Calculated properties

When CuPt-ordered InAlP2 [R3m] is calculated with LAK, the computed electronic band gap is 2.06 eV. Measurements on In0.5Al0.5P (zincblende random alloy, F-43m) find a smallest direct gap of 2.6 eV (film, low-temperature optical absorption).
When Al4In2As5P [Cm] is calculated with HSE06, the computed electronic band gap is 1.94 eV.
When a free-standing 2D crystal of silicon arsenide is calculated with HSE06, the computed electronic band gap is 2.39 eV.
When the (100) face of strontium zirconium titanium oxide Sr2ZrTiO6 [I4/m] (film thickness 8.4 Å) is calculated with PBEsol, the IP is 6.09 eV.
We ran PBEsol on CrFeSb2 [P-3m1] and found that its a-axis length is 3.938 angstrom, its cell length c is 5.287 angstrom, its density is 8.216 g/cm³, its average distance from each atom to its closest neighbor is 2.590 angstrom and its shortest nearest-neighbor distance is 2.572 angstrom.
We ran PBEsol on the iridium cobalt silicide IrCoSi2 [P21] and found that its shortest nearest-neighbor distance is 2.327 angstrom.
We ran r2SCAN on the lanthanum palladium antimonide LaPd2Sb2 [P4/nmm] and found that its volume is 23.0 Å³/atom.
We ran PBE+D3(BJ) on a sheet of WMoS4 [C2/m] (2 layers) and found that its computed electronic band gap is 1.23 eV. Experimentally, WMoS4 (alloy, P63/mmc) has a band gap of 2.2 eV (1 layer, 300 K, scanning tunnelling spectroscopy).
When gamma-indium monoselenide [R3m] is calculated with PBE+D3(BJ), the enthalpy of formation is -0.48 eV/atom. When it is measured, the formation enthalpy is -118 kJ/mol (at 298 K).
We ran r2SCAN on P at the Se position (P_Se) in a sheet of NbSSe (14.3% P-doped) (remark: doubtful) and found that its workfunction is 5.97 eV.
When the Ir-Pt-Ag compound IrPt3Ag4 [P-6m2] is calculated with revPBE (remark: doubtful), the N(E) within ~0.4 eV of E_F is 0.676 states/eV per atom.
We ran LDA on Ti2GeO6 [C2] (remark: doubtful: it includes the strain energy of another functional's geometry) and found that its mixing energy relative to TiO2 and GeO2 in the P3221 structure is -1.044 meV atom⁻¹.
When the (10-10) face of α-tantalum hemicarbide [P-3m1] (film thickness 5.4 Å) is calculated with SevenNet-0 (machine-learned potential), the surface formation energy is 3.07 J/m^2.
When PbTa2SiC2Ge2 [P2] is calculated with WC (remark: doubtful: it includes the strain energy of another functional's geometry), the enthalpy of formation is 0.45 eV/atom.
We ran WC on the manganese nickel phosphide MnNiP [P-62m] and found that its N(E) within ~0.4 eV of E_F is 0.625 states/eV per atom, its spin polarisation of the electronic states near the Fermi level is -49.26 % and its largest single-site spin moment (m_max) is 2.373 μB.
When NaMg4LaBi4 [P2/m] is calculated with PBEsol, the a-axis length is 7.651 angstrom, the unit cell dimension b is 4.767 angstrom, the cell length c is 8.244 angstrom and the β angle of the conventional unit cell is 90.23 deg.
When a sheet of Mo4S3Te5 [Pm] (1 layer) is calculated with PBE+D3(BJ), the cleavage energy E_cl is 0.46 J/m^2.
When the (010) face of Pb3S2Se [Immm] (film thickness 6.0 Å) is calculated with HSEsol, the EA is 2.85 eV.
When the (100) face of Ti-Mo compound TiMo5 [P2/m] (film thickness 5.5 Å) is calculated with WC (remark: doubtful: it includes the strain energy of another functional's geometry), the surface formation energy is 3.56 J/m^2.
We ran PBEsol on the (10-11) face of Pt-Cu compound PtCu4 [R-3m] (film thickness 9.1 Å) (remark: doubtful: the k-mesh, or the interpolation on it, may be too coarse) and found that its N(E) within ~0.2 eV of E_F is 0.404 states/eV per atom.
We ran r2SCAN on the (10-10) face of Nb2AlC MAX phase [P63/mmc] (film thickness 8.1 Å) and found that its computed electronic band gap is 0.00 eV. Experiment gives bulk Nb2AlC (P63/mmc) a band gap of 0 eV (a metal, no gap).
We ran AM05 on the (100) face of tapiolite iron(II) tantalate (film thickness 7.2 Å) and found that its workfunction is 4.89 eV.
We ran PBE+D3(BJ) on TaNI [P3m1] and found that its volume is 19.0 Å³/atom.
When Au substituting for Ag in rock-salt AgCl [Fm-3m] (1 in 16) is calculated with AM05 (remark: doubtful: it includes the strain energy of another functional's geometry), the substitution energy E_sub is 1.05 eV.
We ran PBE+D3(BJ) on a sheet of MoSeTe [Pm] (2 layers) and found that its average distance from each atom to its closest neighbor is 2.617 angstrom, its thickness d from the bottommost to the topmost atom is 10.41 angstrom and its average spacing between neighboring layers is 6.505 angstrom.
When the (001) surface of MnP-type NiSi [Pnma] (8.4 Å film) is calculated with vdW-DF-C09, the workfunction is 4.39 eV. When NiSi (Pnma) is measured, the work function is 4.82 eV.
We ran LDA on orthorhombic nickel germanide [Pnma] and found that its a-axis length is 5.237 angstrom, its unit cell dimension b is 3.426 angstrom, its cell length c is 5.679 angstrom, its density is 8.560 g/cm³, its average distance from each atom to its closest neighbor is 2.298 angstrom and its shortest nearest-neighbor distance is 2.298 angstrom. Measurements on it find a = 5.4, b = 3.45, c = 5.85 Å (powder, X-ray diffraction, on the paper's own axes).
When Ni at the Ru position (Ni_Ru) in Ru-Pt-Co-Al compound RuPtCoAl3 [P4mm] (site fraction 1/4) is calculated with PBEsol, the a-axis length is 2.979 angstrom, the cell length c is 8.659 angstrom, the average bond length at the dopant site (14 nearest neighbors) is 2.713 angstrom and the volumetric strain based on volume per atom is -0.785 %.
We ran PBE on the (010) face of Ga4PAs2Sb [Cm] (film thickness 4.1 Å) and found that its EA is 3.74 eV.
When the (100) face of delta-zinc chloride (film thickness 9.6 Å) is calculated with PBEsol, the EA is 3.86 eV.
When a free-standing 2D crystal of lead selenide [Cmcm] (4-layer slab) is calculated with rev-vdW-DF2, the IP is 4.63 eV.
We ran PET-MAD-S 1.6 (machine-learned potential) on Mg2CdC3N6 [C2/m] and found that its volume is 11.6 Å³/atom.